Experiment gives BiOCl (P4/nmm) a density of 7.7 g/cm³ (298 K). Within r2SCAN+rVV10, tetragonal BiOCl in P4/nmm is found to have a crystallographic density D<sub>x</sub> of 7.76 g/cm^3, an E<sub>hull</sub> (compound itself excluded from the hull) of -121 meV/atom and an energy of cohesion of 3.74 eV atom⁻¹.
orthorhombic PbSn<sub>2</sub>Cl<sub>6</sub> in Pnma was studied in r2SCAN+rVV10, where its volume per atom equals 26 Å^3/atom.
Within r2SCAN, TiAs in P63/mmc is found to have a volume per atom of 17 Å^3/atom.
Within r2SCAN, hexagonal TaMoAs<sub>2</sub> in P-6m2 is found to have a formation energy of -0.4 eV atom⁻¹.
When AgCl (Fm-3m) is measured, the density is 5.56 g/cm³ (cerargyrite, given as specific gravity) and the cohesive energy is 533.3 kJ/mol (enthalpy of atomisation at 298 K). Within r2SCAN+rVV10, B1 silver monochloride is found to have a crystallographic density D<sub>x</sub> of 5.72 g/cm^3, an E<sub>hull</sub> (compound itself excluded from the hull) of -63 meV/atom and an energy of cohesion of 2.91 eV atom⁻¹.
Within isotropic Eliashberg theory in PBEsol, hexagonal NaCa<sub>3</sub>N in P6<sub>3</sub>/mmc is found to have an isotropic Eliashberg T<sub>c</sub> of 0.0 K.
Rb2TiWO6 in R3m was studied in HSE06, where its calculated smallest direct gap equals 3.95 eV.
Within phonons alone in PBEsol, at 300 K, tetragonal NbGeSb in P4/nmm is found to have an electron mean free path λ (300 K) of 13.3 nm.
Within phonons alone in r2SCAN, at 300 K, LiNi2Sn in Fm-3m is found to have an electron mean free path λ at 300 K (r2SCAN) of 10.4 nm.
Within r2SCAN+rVV10, trigonal RaPbSn in P-3m1 is found to have a formation energy of -0.6 eV atom⁻¹.
In experiments on LaAlO3 (R-3c), the volume is 10.85 Å³/atom (diffraction). Within r2SCAN, rhombohedral lanthanum aluminium oxide is found to have a volume per atom of 11 Å^3/atom.
tetragonal Li<sub>2</sub>AgSi<sub>2</sub> in I4<sub>1</sub>/amd was studied in r2SCAN, where its volume per atom equals 16 Å^3/atom.
Within r2SCAN, cubic Hg<sub>2</sub>Nb<sub>2</sub>O<sub>6</sub>Se in Fd-3m is found to have a crystallographic density D<sub>x</sub> of 7.94 g/cm^3, an E<sub>hull</sub> (compound itself excluded from the hull) of 89 meV/atom and an energy of cohesion of 4.94 eV atom⁻¹.
cubic Mg<sub>5</sub>Rh<sub>6</sub>As<sub>6</sub> in Im-3m was studied in r2SCAN, where its volume per atom equals 16 Å^3/atom.
In experiments on LiSH (phase not stated), the formation enthalpy is -254.4 kJ/mol. Within r2SCAN+rVV10, monoclinic LiSH (lithium bisulfide) in Cc is found to have a formation energy of -0.9 eV atom⁻¹.
Measurements on Mg2TiO4 (alloy, Fd-3m) find a highest zone-centre phonon of 728 cm⁻¹ (Raman spectroscopy). tetragonal Mg<sub>2</sub>TiO<sub>4</sub> (dimagnesium titanate) in P4<sub>1</sub>22 (window: 120 400) was studied in r2SCAN+rVV10, where its dominant Raman peak position (120–400 cm⁻¹ window) equals 296 cm^-1, its Raman scattering efficiency of the strongest peak in the 120–400 cm⁻¹ range equals 61.6 10⁻⁹ per cm and steradian, its total Raman scattering efficiency in the 120–400 cm⁻¹ range (excluding LO modes) equals 240.2 10⁻⁹ per cm and steradian, its fraction of the full spectrum's integrated Raman intensity due to the strongest line from 120 to 400 cm⁻¹ equals 13 % and its maximum zone-center phonon frequency without the nonanalytic correction equals 733 cm^-1.